## Hf2O8TiV (space group Pm), Ta substituting for Hf (Ta_{Hf}) (site 1 of 2), sublattice concentration 1/4
r2SCAN+rVV10 results
remark: doubtful: it includes the strain energy of another functional's geometry
substitutional energy: 2.03 eV

## L12 AuPd3(111), thickness t = 11.3 Å
GGA-PBE results
remark: doubtful: it includes the strain energy of another functional's geometry
surface formation energy: 1.19 J/m2

## Co2O5Sr2 (space group P4/mmm), Mn substituting for Co (Mn_{Co}) (4-fold site), with 12.5% manganese
GGA-PBE results
lattice parameter a: 5.582 Å
unit-cell edge length c: 3.656 Å
mean dopant-site bond length (CN = 4): 1.884 Å
volume change per atom: 0.712 %

## O2Si (space group C2), N substituting for O (N_{O}) (site 5 of 5), with 4.17% nitrogen
r²SCAN results
lattice parameter a: 6.853 Å
b: 7.609 Å
unit-cell edge length c: 6.805 Å
mean dopant-site bond length (CN = 2): 1.678 Å
volume change per atom: 0.780 %

## Ge3Pd2Pt4(010) (space group Amm2), thickness t = 5.8 Å
PET-MAD-S 1.6 (machine-learned potential) results
surface formation energy: 1.39 J/m2

## ordered Si0.5Ge0.5 (space group Pmma), neutral interstitial Cu (Cu_{i}), 32-atom supercell
GGA-PBEsol results
calculated energy of the lowest unoccupied state relative to the highest occupied state: 0.000 eV

## CrPtTe2(11-20) (space group P-3m1), thickness t = 6.2 Å
GGA-PBEsol results
nearest-neighbor distance averaged over all atoms: 2.670 Å
slab thickness d between the centres of the outermost atoms: 4.254 Å
minimum nearest-neighbour distance: 2.650 Å

## AlIn2P3(010) (space group Imm2), thickness t = 12.2 Å
GGA-PBEsol results
nearest-neighbor distance averaged over all atoms: 2.422 Å
slab thickness d between the centres of the outermost atoms: 10.39 Å
minimum nearest-neighbour distance: 2.360 Å

## CsCl-type MoTa(110), thickness t = 4.5 Å
GGA-PBE results
mean density of states in a window of roughly ±0.2 eV centred on EF: 1.301 states/eV per atom

## CoAl5 (space group P2/m), (001) surface, 13.0 Å film
GGA-PBEsol results
mean density of states in a window of roughly ±0.2 eV centred on EF: 0.538 states/eV per atom

## β-N4Sn3(0001), thickness t = 6.9 Å
r²SCAN results
surface formation energy: 1.78 J/m2

## O4TaTi (space group I41md)
GGA-PBEsol results
net spin moment: 0.13 μ_B/atom

## BaGeIn2Si (space group I4mm), neutral Ba on the In site (Ba_{In}), 25-atom supercell
PW91 results
mean density of states in a window of roughly ±0.4 eV centred on EF: 0.407 states/eV per atom

## PtSn4 (space group Ccce)
GGA-PBEsol results
volume per atom: 23.3 A^3/atom
experiment: volume = 23.39 Å³/atom (diffraction)

## ordered W0.5Mo0.5S2 (space group Cm), two-dimensional crystal, thickness 1 layer
PBE0@PBE results
CBM depth below vacuum: 3.35 eV

## Ag2Mo3(100) (space group C2/m), thickness t = 6.8 Å
GGA-PBEsol results
surface formation energy: 3.04 J/m2